Crystal & Space group & Method & Calculated band gap [eV] & observed \\
\hline
ZnBeTe$_{2}$ & Cmmm & DD-r2SCANH with spin-orbit coupling & 2.19 & - \\
SnSO$_{4}$ (tin(II) sulfate) & Pnma & GW (G₀W₀@r2SCAN) & 6.86 & - \\
brannerite-type zinc metavanadate & - & DD-r2SCANH with spin-orbit coupling & 4.24 & band gap 2.09 eV (powder, diffuse reflectance) \\
Y$_{7}$N$_{6}$F$_{2}$ & R-3m & r2SCAN+rVV10 & 0.00 & - \\